According to hybrid DFT (HSE06), monoclinic nickel diphosphide (C2/c) has a formation energy per atom of -0.50 eV per atom. As measured, NiP2 (C2/c) has a formation enthalpy of -40 kcal/mol (298 K).
At the r²SCAN+U level, LiFePO4 (Pnma) shows a formation energy per atom of -2.36 eV per atom. In the lab, LiFePO4 (Pnma) shows a formation enthalpy of -1616 kJ/mol, or -2.393 eV/atom (high-temperature drop calorimetry).
At the r²SCANh level, NaCl-type yttrium antimonide shows a formation energy per atom of -1.45 eV per atom. Experiment gives YSb (Fm-3m) a formation enthalpy of -249.3 kJ/mol (powder, high-temperature direct synthesis calorimetry).
At the HSE06+D3 level, Sc2Al (P63/mmc) shows a formation energy per atom of -0.39 eV per atom.
According to revTPSS, tetragonal ZrSiS (zirconium silicon sulfide) (P4/nmm) has a formation energy per atom of -1.35 eV per atom.
According to OFR2, type-II clathrate Na3Si17 has a formation energy per atom of 0.00 eV per atom.
According to DFT-PBEsol, orthorhombic SrHfO3 (strontium hafnate) (Pnma) has a formation energy per atom of -3.44 eV per atom. Experimentally, SrHfO3 (Pnma) has a formation enthalpy of -426.26 kcal/mol, or -3.6969 eV/atom (298 K).
According to vdW-DF-cx, orthorhombic CsGeB3O7 (Pna21) has a formation energy per atom of -2.31 eV per atom.
According to DFT-PBEsol, Nb3Se5Cl7 (P21/m) has a formation energy per atom of -1.05 eV per atom.
According to revPBE+D3, half-Heusler GdPdBi has a formation energy per atom of -0.92 eV per atom.
According to r²SCAN+rVV10, sphene (calcium titanium silicate) (C2/c) has a formation energy per atom of -3.38 eV per atom. When CaTiSiO5 (sphene) is measured, the formation enthalpy is -621.95 kcal/mol (298 K).
At the RPA level, tetragonal RhSn2 (I4/mcm) (r2SCAN-optimized structure) (remark: from white Sn) shows a formation energy per atom of -0.49 eV per atom.
According to MACE-MPA-0 (a learned potential that was trained on PBE), at its own relaxed structure and not DFT's, Heusler Ru2MnGe has a formation energy per atom of -0.27 eV per atom.
According to LAK, rock-salt lanthanum nitride has a formation energy per atom of -1.42 eV per atom. In experiments on it, the formation enthalpy is -72 kcal/mol (NaCl type).
At the PBE+D3 level, NiPS3 (C2/m) (remark: D3 may have made this false) shows a formation energy per atom of -0.29 eV per atom.
At the OFR2 level, orthorhombic TlPbI3 (thallium lead iodide) (Cmcm) shows a formation energy per atom of -0.69 eV per atom.